## A15 IrMo3
DFT (r2SCAN) results
lattice parameter a: 4.975 angstrom
crystal density: 12.95 g/cm^3
mean nearest-neighbor separation: 2.561 angstrom
expt.: a = 4.968 Å (A15)

## Ir4S3Sb4Se (R3)
hybrid DFT (HSE06) results
lattice parameter a: 8.620 angstrom
lattice parameter c: 10.45 angstrom
crystal density: 10.60 g/cm^3
mean nearest-neighbor separation: 2.484 angstrom

## iron trihydride (Pm-3m)
DFT (r2SCAN) results
lattice parameter a: 2.602 angstrom
crystal density: 5.551 g/cm^3
mean nearest-neighbor separation: 1.840 angstrom

## Sr2FeAsO6 (I4/m), spins alternating (001) planes
DFT (PBEsol) results
lattice parameter a: 5.446 angstrom
lattice parameter c: 7.680 angstrom
crystal density: 5.861 g/cm^3
mean nearest-neighbor separation: 2.032 angstrom

## ScCu3O6 (Cmmm)
DFT (r2SCAN) results
lattice parameter a: 6.720 angstrom
b lattice parameter: 9.577 angstrom
lattice parameter c: 3.172 angstrom
crystal density: 5.394 g/cm^3
mean nearest-neighbor separation: 1.895 angstrom
distance from copper to the closest atom in its first coordination shell: 1.816 angstrom

## N3Nb2Ti (Immm), -1.5% (100) biaxial strain
DFT (r2SCAN) results
lattice parameter a: 3.091 angstrom
b lattice parameter: 4.282 angstrom
lattice parameter c: 9.192 angstrom
crystal density: 7.526 g/cm^3
mean nearest-neighbor separation: 2.122 angstrom
distance from niobium to the closest atom in its first coordination shell: 2.149 angstrom

## Pd3Se4 (C2/m), uniaxially strained by -1.5% along [100]
DFT (r2SCAN) results
lattice parameter a: 12.66 angstrom
b lattice parameter: 3.853 angstrom
lattice parameter c: 6.410 angstrom
crystal density: 7.686 g/cm^3
mean nearest-neighbor separation: 2.548 angstrom
distance from palladium to the closest atom in its first coordination shell: 2.533 angstrom

## C8H5ClN4 (P-1)
r²SCAN+D3(BJ) results
remark: doubtful: two programs disagree under rVV10
lattice parameter a: 3.690 angstrom
expt.: a = 3.755, b = 10.098, c = 11.314 Å (187 K, X-ray diffraction, on the paper's own axes)